Within WC, the hafnium aluminum carbide Hf3Al3C5 (space group P63/mmc) (P = 5 GPa) is found to have a theoretical band gap of 0.00 eV.
Within LDA, cubic SrTiO3 (space group Pm-3m) is found to have a theoretical band gap of 1.81 eV. In experiments on it, the band gap is 3.2 eV (298 K).
Within PBE0@PBE, 3C-silicon carbide (ε_biax = +1.5% in the (111) plane) is found to have a theoretical band gap of 2.82 eV. In the lab, unstrained SiC (β, sphalerite, F-43m) shows a band gap of 2.3 eV (298 K).
Within HSE06@PBE, Sn2SSe3 (space group P2/m) ((001) plane strained biaxially by +3.6%, remaining dimensions unchanged) is found to have a theoretical band gap of 0.98 eV.
the tantalum selenide Ta2Se5 (space group Pmm2) was studied in PBEsol, where its theoretical band gap equals 0.00 eV.
Within PBEsol, zirconium carbide (space group P63mc) is found to have a theoretical band gap of 0.53 eV.
GaAl5Sb3As3 (space group Pm) was studied in HSE06@PBE, where its theoretical band gap equals 1.19 eV.
Within HSE06, MgZnGe2O6 (space group R3) is found to have a theoretical band gap of 4.93 eV.
Within PBEsol, TiGeO4 (space group Cmmm) is found to have a theoretical band gap of 1.21 eV.
Within PBEsol+D3, In5P3As2 (space group R3m) (+1.5% [0001] uniaxial strain) (remark: doubtful: so small a gap may close between the k-points) is found to have a theoretical band gap of 0.07 eV. As measured, In5P3As2 (alloy, F-43m) has a band gap of 0.93 eV (film, 4 K, photoluminescence).
dhcp palladium (initial structure: P63/mmc) was studied in PBE, where its theoretical band gap equals 0.00 eV. When Pd (phase not stated) is measured, the band gap is 0 eV (a metal, no gap).
Li8HfO6 (space group R-3) was studied in PBEsol, where its theoretical band gap equals 5.31 eV.
Within LDA, CuCo7 (space group P4/mmm) is found to have a theoretical band gap of 0.00 eV.
full-Heusler NbFe2Al (space group Fm-3m) (ε_biax = +1.5% in the (001) plane) was studied in GLLB-SC, where its theoretical band gap equals 0.53 eV.
Within PBE, WZ aluminum arsenide (-1.2% [11-20] uniaxial strain) is found to have a theoretical band gap of 1.62 eV. As measured, unstrained AlAs (F-43m) has a band gap of 2.16 eV (approximate).
Within GLLB-SC, the hafnium zirconium sulfide Hf3ZrS8 (space group C2/m) is found to have a theoretical band gap of 1.71 eV.